crystal	space group	case	method	remark	highest-frequency Γ mode without LO–TO splitting [1/cm]	measured
Ba3GeO	Pm-3m	-	LDA	without LO-TO splitting	216	-
Au4Ag5	I4/mmm	-	EAM (force field)	without LO-TO splitting	155	-
Ni2Co3Ge	P-3m1	-	MACE-MPA-0 (machine-learned potential)	without LO-TO splitting	237	-
TaTi3P2	I4mm	-	PET-OMat-S (machine-learned potential)	without LO-TO splitting	408	-
PbTaNO2	P4mm	-	HISS+SOC	without LO-TO splitting	781	-
CO2	P42/mnm	at 1.5 GPa	r²SCAN+D3(BJ)	without LO-TO splitting	2374	CO2 (alpha-CO2 (cubic), Pa-3): highest zone-centre phonon = 2344 cm⁻¹ (film, 65 K, infrared transmission spectroscopy)
Hf2TaCo9	R-3m	-	PET-OMat-S (machine-learned potential)	without LO-TO splitting	357	-
SrPbO3	R-3c	-	PBEsol	without LO-TO splitting	605	-
SrPd2ZnAl	I-4m2	-	HSE06	without LO-TO splitting	255	-
HgMg3S4	R3m	-	GAM	without LO-TO splitting	376	-
CuSnAgIn	Pmm2	-	SevenNet-0 (machine-learned potential)	without LO-TO splitting	202	-
MgNi2O4	Fd-3m	-	SevenNet-0 (machine-learned potential)	without LO-TO splitting	526	-
Mn2CuC	R-3m	-	PET-OMat-S (machine-learned potential)	without LO-TO splitting	613	-
HgZn3S4	P3m1	+2% biaxial strain in (0001), no Poisson relaxation	PBEsol	without LO-TO splitting	322	-
Ag2In3Bi	Fmm2	-	HSE06	without LO-TO splitting	153	-
Fe3Pd2Ni	Imma	-	PBEsol	without LO-TO splitting	270	-
NaAg2GaCl6	R3	-	PBEsol	without LO-TO splitting	286	-
Ti6Ga2N	Fm-3m	-	MACE-MPA-0 (machine-learned potential)	without LO-TO splitting	372	-
Sn4B2TeSe	P-6m2	-	PET-MAD-S 1.6 (machine-learned potential)	without LO-TO splitting	334	-
Ag6O2ClBr	Cmmm	-	MACE-MPA-0 (machine-learned potential)	doubtful; without LO-TO splitting	371	-
Ag2Sn5	C2/m	-	PET-OMat-S (machine-learned potential)	doubtful; without LO-TO splitting	127	-
MoAgPt	Cmmm	-	HSE06	without LO-TO splitting	206	-
GeAs2S2Te2	Pmm2	-	PET-OMat-S (machine-learned potential)	without LO-TO splitting	383	-
GaTaO4	Cmmm	-	PBEsol	without LO-TO splitting	817	-
C14H9I	Pnma	at 3 GPa	rVV10	without LO-TO splitting	3148	-
CsCdZn3As3	Pmm2	-	PET-MAD-S 1.6 (machine-learned potential)	without LO-TO splitting	216	-
C4H4N8	P21/c	at a pressure of 4 GPa	r²SCAN+D3(BJ)	without LO-TO splitting	3328	-
CaAuAg3	I4mm	-	MACE-MPA-0 (machine-learned potential)	without LO-TO splitting	152	-
UNi5	F-43m	-	r2SCAN	without LO-TO splitting	407	-
KBaHgBi	F-43m	-	PET-MAD-S 1.6 (machine-learned potential)	without LO-TO splitting	115	-
TaTiPt10	Pmmm	-	SevenNet-0 (machine-learned potential)	without LO-TO splitting	167	-
Nb5MnPt4	P4/mmm	-	PET-OMat-S (machine-learned potential)	without LO-TO splitting	212	-